First-principles data

When Cu₇Si in Fm3̄m (+1% [110] uniaxial strain, lateral dimensions fixed) is calculated with r2SCAN, the mean density of states in a window of roughly ±0.2 eV centred on EF is 0.255 states/eV per atom, the strain energy is 0.960 meV/atom and the uniaxial stress σ (positive in tension) is 2.633 GPa.
We ran r2SCAN on Ba2H3I in P-3m1 (remark: without LO-TO splitting) and found that its highest phonon wavenumber at q = 0 (without LO–TO splitting) is 867 1/cm.
When Ga4AlAs3Sb2 in R3m (+2.4% biaxial strain in the (10-10) plane) is calculated with HISS, the calculated E_gap is 0.42 eV.
We ran MS-B86bl on AgPt in P4/mmm ((1,1) superlattice) and found that its average volume per atom is 15.9 Å3/atom.
We ran r2SCAN on MnCo₂Sn₃ in Cmmm ((100) in-plane biaxial strain of +1%) and found that its d_max from Sn to its first coordination shell is 3.186 Å.
We ran MACE-MPA-0 (machine-learned potential) on Zn₉Li in P4/mmm (remark: without LO-TO splitting) and found that its highest phonon wavenumber at q = 0 (without LO–TO splitting) is 294 1/cm.
We ran r2SCAN on Nb₄MoAl in P4/mmm and found that its calculated E_gap is 0.00 eV.
When Y₃Ru₂Ni in P4/mmm ((110) in-plane biaxial strain of +2%) is calculated with r2SCAN, the softest optical mode frequency at q = 0 (negative if unstable) is 60.85 1/cm.
When La4YSi2O12 in Cm is calculated with r2SCAN (remark: doubtful: the cell and its end members may not have kept one structure), the E_mix (ref. Y₅Si₂O₁₂ and La₅Si₂O₁₂, both C2/m) is 3.691 meV/atom.
When NiAs-type SnCu in P63/mmc (-2.4% biaxial strain in the (10-10) plane) is calculated with r2SCAN, the average volume per atom is 18.2 Å3/atom. As measured, unstrained SnCu (P63/mmc) has a volume of 19.33 Å³/atom (diffraction).
When YSc₂C₂ in P3̄m1 is calculated with r2SCAN, the average volume per atom is 18.3 Å3/atom.
When WZnAl₂ in I4̄m2 (at 5 gigapascals) is calculated with MS2, the average volume per atom is 14.0 Å3/atom.